Compound, Space group, System, measured, Theory, Result
magnesium boride (MgB), R-3m, "neutral vacant B site, 52-atom cell", -, DFT-HSE06, density of states N(E) averaged over approximately EF ± 0.4 eV 0.167 states/eV per atom
tungsten aluminum oxide (WAlO4), Pmmm, -, WAlO4 (C2/m): volume = 9.78 Å³/atom (diffraction), PET-OMAD-S (machine-learned potential), average volume per atom 10 Å³/atom